Q: What does PBE give for Na4RuIrO6 [C2] (P = 6 GPa)?
A: The calculated Eg is 0.2 eV.

Task: estimate the PBE result for Ba2Ti2Co2As4O [I4/mmm] (biaxial ε∥ = -1.2%, (001) plane).
Answer: perpendicular strain ε⊥ along the (001) normal 1.290 %

Q: What does LDA give for BaSrZr2O6 [P4/mmm]?
A: The cell volume per atom is 14 Å3/atom.

Q: What does LDA give for TiPdSi2 [P21/m]?
A: The calculated Eg is 0.0 eV.

Measurements on unstrained NaBr (NaCl structure, Fm-3m) find a static permittivity of 5.99.
Task: estimate the PBE+D3(BJ) result for rock-salt NaBr [Fm-3m] (+2.4% biaxial strain in the (001) plane).
Answer: εs 7

Task: estimate the PBE result for NiPd [R-3m].
Answer: density ρ 10.26 g/cm³, mean distance to the closest neighbouring atom 2.630 Å, cell parameter a 2.698 Å, c 12.72 Å and avg. NN distance at the Ni site (12 neighbors) 2.664 Å

Q: What does LDA give for ScPb2BiO6 [Fm-3m]?
A: The cell volume per atom is 14 Å3/atom.

Q: What does PET-MAD-S 1.6 (machine-learned potential) give for W4CS [I-4m2]?
A: The minimum optical phonon frequency ω_min at the Γ point (imaginary modes negative) is -117.0 cm-1.

Task: estimate the SevenNet-0 (machine-learned potential) result for TaAl12 [Im-3] (remark: without LO-TO splitting).
Answer: highest Γ-point phonon frequency 296 cm-1

Q: What does GFN1-xTB (tight binding) give for In4GaAlN6 [P3m1]?
A: The elastic stiffness constant C44 is 26.30 GPa.

Task: estimate the PBE result for Ga3Al3NAs5 [Pmm2].
Answer: cell parameter a 3.930 Å, cell length b 3.930 Å, c 16.55 Å, density ρ 4.410 g/cm³ and mean distance to the closest neighbouring atom 2.381 Å

Task: estimate the LDA result for Co5Cu3 [Fmm2] (biaxial ε∥ = -1%, (010) plane).
Answer: net magnetization 0.9 Bohr magnetons per atom

Q: What does BLYP give for Bi2InGaO6 [P-6m2]?
A: The electron effective mass is 0.40 m₀.

In experiments on unstrained BiI (C2/m), the volume is 39.78 Å³/atom (diffraction).
Task: estimate the PET-MAD-S 1.6+D3(BJ) (machine-learned potential) result for beta-bismuth monoiodide (biaxial ε∥ = +1.2%, (100) plane).
Answer: cell volume per atom 41 Å3/atom

Measurements on Si0.5Ge0.5 (diamond-type random alloy, Fd-3m) find a highest zone-centre phonon of 490 cm⁻¹ (film, 300 K, Raman scattering).
Q: What does MACE-MPA-0 (machine-learned potential) give for SiGe [Pmma] (biaxial ε∥ = +1%, (010) plane) (remark: without LO-TO splitting)?
A: The highest Γ-point phonon frequency is 398 cm-1.

Q: What does PBE give for BaCaSn2O6 [P4/mmm]?
A: The cell volume per atom is 14 Å3/atom.

Q: What does PBE+D3(BJ) give for BiSb3Te6 [R3m] (-1.5% biaxial strain in the (0001) plane)?
A: The perpendicular strain ε⊥ along the (0001) normal is 1.661 %.

Q: What does PBE give for LaYAl2O6 [P4/mmm]?
A: The G_Hill is 131.2 GPa, the polycrystalline Young's modulus (Hill) is 321.9 GPa, the elastic stiffness constant C11 is 343.0 GPa, the elastic stiffness constant C12 is 127.9 GPa and the elastic stiffness constant C13 is 120.9 GPa.

Task: estimate the LDA result for FeTe [Cmme] (+2.4% biaxial strain in the (001) plane, other dimensions held).
Answer: net magnetization 0.0 Bohr magnetons per atom

Q: What does PBE+D3 give for PbZnTe2 [P-4m2] (remark: doubtful: the gap is so narrow that the bands may be inverted)?
A: The directionally averaged hole effective mass (harmonic mean) is 0.431 m₀.

Task: estimate the PET-OMat-S (machine-learned potential) result for Co3Pd [R-3m].
Answer: elastic stiffness constant C44 73.88 GPa, νH 0.294, polycrystalline P-wave velocity 5.593 km/s, vt (polycrystal) 3.020 km/s and Debye temperature ΘD from the average sound velocity 436.3 K

As measured, Al2Cu (I4/mcm) at ambient pressure has a volume of 14.96 Å³/atom (diffraction).
Task: estimate the PBEsol result for Al2Cu [Fm-3m] (P = 20 GPa).
Answer: cell volume per atom 14 Å3/atom

Q: What does PBEsol+U give for Na3CuI4 [R-3m] (P = 0.5 GPa)?
A: The cell volume per atom is 29 Å3/atom.

Task: estimate the PBEsol result for Co2Ni3Si10 [R-3m] (+1.6% biaxial (0001) strain at constant perpendicular cell length).
Answer: density of states N(E) averaged over approximately EF ± 0.4 eV 0.239 states/eV per atom, strain energy per atom 7.876 meV/atom and average in-plane normal stress (+ tensile, − compressive) 5.933 GPa